DFT-PBEsol gives half-Heusler MgCuBi a theoretical density of 7.75 g/cm3, an energy relative to the most stable decomposition products of 0 meV per atom and a DOS(E_F) of 0.18 per eV per atom.
DFT-r2SCAN gives Cu30Si2H (space group P4/mmm) (NM calculation) a theoretical density of 8.79 g/cm3, an energy of cohesion of 3.87 eV atom⁻¹ and a DOS(E_F) of 0.281 per eV per atom.
DFT-r2SCAN gives CsCl-type TmIr (remark: 4f moments left out; the magnetic order is undecided) a magnetic moment per atom of 0.0 μ_B/atom.
DFT-r2SCAN predicts that TaCo4Al3 (space group I4/mmm) has a theoretical density of 8.47 g/cm3, an energy relative to the most stable decomposition products of 26 meV per atom, an energy of cohesion of 5.20 eV atom⁻¹ and a DOS(E_F) of 0.25 per eV per atom.
r2SCAN+rVV10 gives the (101) surface of Ag2Al2Te3S (space group C2) a surface energy σ of 0.5 J m-2.
HSE06+D3 predicts that BiO2 (space group C2/c) has a calculated minimum vertical gap between the valence and conduction bands of 2.63 eV, a calculated E_g (with SOC) of 2.56 eV, a theoretical density of 9.78 g/cm3 and an energy relative to the most stable decomposition products of 9 meV per atom. In experiments on it, the optical gap is 2.0 eV (monoclinic, powder, UV-Vis diffuse reflectance) and the optical gap is 2.0 eV (at an unstated temperature).
DFT-r2SCAN gives the (210) surface of V3Te (space group Pm-3n) a surface energy σ of 2.0 J m-2.
the study of adsorption in HSE06 (starting from r2SCAN+rVV10's structures) gives the (100) surface of FePdSb6 (space group Pn-3) (slab: large) an energy of adsorption of CO from the Heyd–Scuseria–Ernzerhof (HSE06) functional of -2.28 eV.
DFT-PBEsol gives Ba3CrO6 (space group R-3) a heat of formation of -2.4 eV atom⁻¹.
DFT-r2SCAN gives La2Ru2Sn (space group C2/c) a rigidity modulus of 27 GPa and a Young modulus of 74 GPa.
DFT-r2SCAN gives LuScO3 (space group P6_3cm) a theoretical density of 6.89 g/cm3, an energy relative to the most stable decomposition products of 45 meV per atom and an energy of cohesion of 7.19 eV atom⁻¹.
DFT-HSE06 predicts that Sc8In7RhF48 (space group R-3) has a calculated energy band gap of 4.7 eV.
derived from a search for surface states (r2SCAN) gives SrO3 (space group Aea2) (remark: may differ on a face or cut of like energy) a surface-to-bulk band gap ratio (semilocal DFT) of 98 %.
DFT-r2SCAN predicts that Ti4AgC3 (space group P6_3/mmc) has a theoretical density of 5.71 g/cm3, an energy relative to the most stable decomposition products of 47 meV per atom, an energy of cohesion of 6.34 eV atom⁻¹ and a DOS(E_F) of 0.44 per eV per atom.
DFT-HSE06 predicts that Cs2AgBiCl6 double perovskite (space group Fm-3m) has a calculated minimum vertical gap between the valence and conduction bands of 3.81 eV.
the study of a defect (r2SCAN, against HSE06's band edges, with one trapped carrier's self-interaction removed) gives a Li interstitial defect (Li_i) in GaAl7O12 (space group R-3) an E_form (mid-gap Fermi level, growth conditions favoring the defect) of 1.87 eV and a formation energy of the interstitial with the Fermi level at midgap, referenced to the pure element of -0.47 eV.
DFT-r2SCAN gives CaYIn (space group P6_3/mmc) a rigidity modulus of 32 GPa and a Young modulus of 79 GPa.
r2SCAN+rVV10 predicts that Ca3Ti2O7 (space group Cmc21) has a magnetic moment per atom of 0.0 μ_B/atom.
r2SCAN+rVV10 predicts that rock-salt RbCl (space group Fm-3m) has a theoretical density of 2.86 g/cm3, an energy relative to the most stable decomposition products of -352 meV per atom and an energy of cohesion of 3.35 eV atom⁻¹. Experimentally, it has a density of 2.76 g/cm³ (NaCl type) and a cohesive energy of 3.3 eV per atom.
DFT-HSE06 predicts that Rb18La5TiSb12O36 (space group C2/m) has a heat of formation of -1.9 eV atom⁻¹.
r2SCAN+rVV10 gives SrMnSb2 (space group P4/nmm) a calculated energy band gap of 0.0 eV.
DFT-r2SCAN predicts that Ag2CdO4 (space group I4_1/a) has a calculated energy band gap of 1.1 eV.
DFT-r2SCAN gives the (310) surface of MgZr2Be2 (space group P4/mbm) a surface energy σ of 1.9 J m-2.
DFT-HSE06 predicts that EuIr4In2Ge4 (space group I-42m) has a calculated energy band gap of 0.3 eV. In experiments on it, the band gap is 0.26 eV (optical).